## ZrSnS4, sheet
RPBE results
ionization potential (IP): 6.52 eV

## Sc2Pt8GaSb in R3m, at 6 GPa
GGA-PBEsol results
density of states within about 0.4 eV of the Fermi energy: 0.456 states/eV per atom

## FeCoMn2 in F-43m, no. 216
r²SCAN results
remark: doubtful
E_f: 0.04 eV per atom

## In2GaAlSb4 in Pmm2, no. 25, (001) biaxial strain, ε∥ = +2%, ε⊥ = 0
SevenNet-l3i5 (machine-learned potential) results
strain-induced change in total energy: 6.563 meV per atom
average in-plane stress (σxx + σyy)/2 (tensile > 0): 1.528 GPa

## hexagonal gadolinium oxide
GGA-PBEsol results
E_f: -3.52 eV per atom
lab value: Gd2O3 (body-centred cubic, Ia-3): formation enthalpy = -433.9 kcal/mol (298.15 K)

## YSc2GaN4 in I4/mmm, no. 139
SevenNet-l3i5 (machine-learned potential) results
V/N: 12.1 Å³ per atom

## Ba2HfSnTe6 in P-3m1, no. 164, under 3 GPa pressure
PET-OMAD-S (machine-learned potential) results
V/N: 30.6 Å³ per atom

## InGa2AlO6 in Cm, no. 8
GGA-PBE results
V/N: 11.7 Å³ per atom

## ordered Si0.5Ge0.5 in I-4m2, no. 119
GGA-PBEsol results
lowest optical-branch frequency at the BZ center (negative for an imaginary mode): 85.61 1/cm

## HfWO5 in Pmn21, no. 31, uniaxial strain ∥ [001]: -1.5%
r²SCAN results
remark: doubtful
reciprocal of the direction-averaged inverse hole effective mass: 1.287 mₑ

## anhydrite (calcium sulfate)
GGA-PBEsol results
lowest optical-branch frequency at the BZ center (negative for an imaginary mode): 57.57 1/cm
average electronic part of the relative permittivity: 2.743
mean long-wavelength refractive index: 1.656
lab value: electronic permittivity = 2.5 (anhydrite, polycrystal, optical frequencies), refractive index = 1.575 (anhydrite, at 589 nm, single value)

## M'-gadolinium tantalate, (001) biaxial strain, ε∥ = +3%, ε⊥ = 0
GGA-PBEsol results
mean nearest-neighbour (NN) spacing: 2.003 Å
shortest O nearest-neighbour distance: 1.893 Å
maximum first-shell O–neighbour separation r_max: 2.015 Å

## ordered Ga0.5Al0.5N in Pmc21, no. 26, uniaxial strain ∥ [010]: -1%
GGA-PBEsol results
unit-cell parameter a: 3.159 Å
lattice parameter b: 5.387 Å
lattice parameter c: 5.106 Å
density: 4.767 g/cc
mean nearest-neighbour (NN) spacing: 1.900 Å
shortest Ga nearest-neighbour distance: 1.941 Å

## cubic rubidium hexafluorosilicate in Fm-3m, no. 225
GGA-PBEsol results
V/N: 16.5 Å³ per atom

## SrCaNi5Zn5 in Cmm2, no. 35, uniaxial strain ∥ [100]: +1.5%
GGA-PBE results
unit-cell parameter a: 5.399 Å
lattice parameter b: 9.044 Å
lattice parameter c: 7.930 Å
density: 6.415 g/cc
mean nearest-neighbour (NN) spacing: 2.577 Å
shortest Zn nearest-neighbour distance: 2.464 Å

## In6NP3Sb2 in P3m1, no. 156
GGA-PBE results
V/N: 27.7 Å³ per atom

## GeSi11 in C2, no. 5, strained +1.5% in shear between [100] and [010]
GFN1-xTB (tight binding) results
effective mass of electrons: 0.37 mₑ

## fcc lanthanum trihydride, uniaxial strain ∥ [110]: -1%
revPBE results
remark: without LO-TO splitting
highest optical phonon frequency at Γ: 943 1/cm

## Al2CO in P-6m2
r²SCAN results
E_f: -1.39 eV per atom

## Sr2TiTaO6 in P4/mmm, no. 123
TPSS results
density of states within about 0.2 eV of the Fermi energy: 0.218 states/eV per atom

## BaSrTi2O6 in P4mm, +1.5% biaxial strain in the (001) plane
CHGNet 0.3.0 (machine-learned potential) results
strain-induced change in total energy: 4.403 meV per atom
average in-plane stress (σxx + σyy)/2 (tensile > 0): 3.584 GPa

## CaAuAs in P63/mmc, no. 194
GGA-PBE results
V/N: 23.2 Å³ per atom

## ordered Cd0.5Hg0.5Cl2 in C2/m, no. 12
PBE+D3(BJ) results
reciprocal of the direction-averaged inverse hole effective mass: 1.284 mₑ
arithmetic mean of the Voigt and Reuss shear moduli: 7.09 GPa
E_Hill: 19.03 GPa

## B2 MgAg in Pm-3m, no. 221
PET-OMat-S (machine-learned potential) results
V/N: 18.5 Å³ per atom
lab value: volume = 17.64 Å³/atom (diffraction)